With DFT (LDA), we obtain for tetragonal Ti2Ag (I4/mmm, No. 139) (at the lattice parameters of Zr2Ag) a lowest optical-branch frequency at the BZ center (negative for an imaginary mode) of 72.99 cm-1.
With MACE-MPA-0 (machine-learned potential), we obtain for monoclinic PtNi5 (P2/m, No. 10) an atomic volume of 11.9 Å3/atom.
With GW (G0W0@LDA), we obtain for antifluorite Rb2S (Fm-3m) (-3% biaxial strain in the (001) plane) a calculated direct band gap of 3.986 eV.
Calculations on W3MoS8 (Pmm2) (-0.8% biaxial strain in the (010) plane) with rev-vdW-DF2 (remark: doubtful) yield a CBM effective mass of 0.59 m0.
Calculations on alpha-LiFeO2-type lithium indate (under an applied pressure of 20 GPa) with PET-MAD-S 1.6 (machine-learned potential) yield an atomic volume of 9.4 Å3/atom.
With HSE06@PBE, we obtain for tetragonal WMoO6 (P4mm, No. 99) (under an applied pressure of 6 GPa) a calculated direct band gap of 1.839 eV.
As measured, BaSnO3 (Pm-3m) has a volume of 13.87 Å³/atom (diffraction). With PET-MAD-S 1.6 (machine-learned potential), we obtain for cubic barium tin oxide (Pm-3m, No. 221) an atomic volume of 14.1 Å3/atom.
Calculations on orthorhombic GeSiO4 (Fmmm, No. 69) (under an applied pressure of 8 GPa) with DFT (PBE) (remark: doubtful) yield an orientationally averaged effective hole mass (harmonic average) of 1.639 m0.
Experimentally, Cr (Fm-3m) has a volume of 12.46 Å³/atom (diffraction). With DFT (PBE), we obtain for fcc chromium metal an atomic volume of 11.9 Å3/atom.
Calculations on tetragonal KLaTi2O6 (P4/mmm, No. 123) (-1% equibiaxial strain in (001)) with DFT (LDA) yield a strain perpendicular to the (001) plane of 0.726 %.
Calculations on trigonal MgZnTe2 (P3m1, No. 156) with DFT (PBEsol) yield a lowest optical-branch frequency at the BZ center (negative for an imaginary mode) of 35.16 cm-1.
With DFT (r2SCAN), we obtain for hexagonal WMo2C3 (P-6m2, No. 187) (under uniaxial strain of +2% in the [1-100] direction, other dimensions fixed) a calculated VBM–CBM gap of 0.00 eV.
With PET-OMat-S (machine-learned potential), we obtain for cubic Rb2BiCuCl6 (Fm-3m, No. 225) an atomic volume of 29.1 Å3/atom.
Calculations on Ta3VC4 (Pm-3m) with rev-vdW-DF2 yield a ΔHf of -0.62 eV atom⁻¹.
With DFT (PBE), we obtain for cubic indium digermanate (Fd-3m, No. 227) (+0.5% equibiaxial strain in (110)) a CBM effective mass of 0.16 m0.
With DFT (r2SCAN), we obtain for monoclinic SnMoSe4 (P2/m, No. 10) (remark: doubtful: it includes the strain energy of another functional's geometry) a ΔHf of -0.36 eV atom⁻¹.